Ag₂O₃Ti (space group C2/c, #15) by HSE06 with spin-orbit coupling where it matters, at 300 K → density-of-states mass of the holes in HSE06 4.75 mₑ
NiO₆SeZn₂ (space group C2/c, #15) by HSE06 (remark: without scattering by spins) → lattice thermal conductivity along a at 300 K by the Boltzmann equation in HSE06 10.34 W/(m K), lattice thermal conductivity along b at 300 K by the Boltzmann equation in HSE06 13.44 W/(m K), lattice thermal conductivity along c at 300 K by the Boltzmann equation in HSE06 14.43 W/(m K), mean lattice thermal conductivity with one isotope of each element at 300 K by the Boltzmann equation in HSE06 12.95 W/(m K), lattice thermal conductivity in its best direction at 300 K by the Boltzmann equation in HSE06 14.46 W/(m K)
Au₄In₂Na (space group I4/mmm, #139), (101)-oriented surface by r2SCAN (remark: perhaps lowered by a distortion) → surface energy 0.51 J/m²
Mo₂Nb₂Ta (space group Cmcm, #63), (151)-oriented surface by r2SCAN → surface energy 2.67 J/m²
Cd₂HgMgS₄ (space group I-42m, #121) by r2SCAN → density 4.83 g/cm³, energy above competing phases 20 meV/atom, cohesive energy 2.88 eV/atom
Nb₂SiTe₄ (space group P-1, #2) by r²SCAN+rVV10 → net moment 0.00 μB per atom
BP₂Rb₃ (space group C2/c, #15) by r²SCAN+rVV10 → volume 31.9 Å³ per atom [experimental value: volume = 32.33 Å³/atom (diffraction)]
orthorhombic InS (space group Pnnm, #58) by r²SCAN+rVV10 → bulk modulus 35 GPa
pyrochlore O₇V₂Y₂ by r2SCAN → shear modulus 95 GPa, Young's modulus 247 GPa
Mg2Pt3O8 (space group P63mc) by HSE06 → computed band gap 2.92 eV
MgRu₂Sb (space group Fm-3m, #225) by r2SCAN → energy of formation -0.23 eV per atom
DyMgAl (space group P-62m), (21-31) surface by r2SCAN → surface energy 1.27 J/m²
CdMgP₄Sn₂ (space group I-4, #82) by r²SCAN, on the structure from HSEsol, of the electrons alone, at long wavelengths → refractive index in r2SCAN 3.007, birefringence in r2SCAN 0.051
As₂BaCa₂O₈ (space group R-3, #148) by Boltzmann equation in r²SCAN → share of the lattice thermal conductivity that is tunnelling between modes at 300 K by the Boltzmann equation in r2SCAN 18.99 %, ratio of the best direction's lattice thermal conductivity to the worst's at 300 K by the Boltzmann equation in r2SCAN 1.20, lattice thermal conductivity in its worst direction at 300 K by the Boltzmann equation in r2SCAN 1.85 W/(m K), mean width of the phonons, as a share of their frequency, at 300 K by the Boltzmann equation in r2SCAN 3.30 %, mean lattice thermal conductivity in r2SCAN at 300 K 1.97 W/(m K)
Ir₄La₈Pd (space group I4/mcm, #140) by r2SCAN → energy of formation -0.68 eV per atom
CTiV₂ (space group Cmcm, #63) by G0W0 from r²SCAN → lifetime of electrons at 2 eV by G0W0 6.2 fs, inelastic mean free path of electrons at 2 eV by G0W0 1.5 nm, inelastic mean free path of electrons at 5 eV by G0W0 0.3 nm, lifetime of holes at 2 eV by G0W0 3.1 fs, inelastic mean free path of holes at 2 eV by G0W0 0.5 nm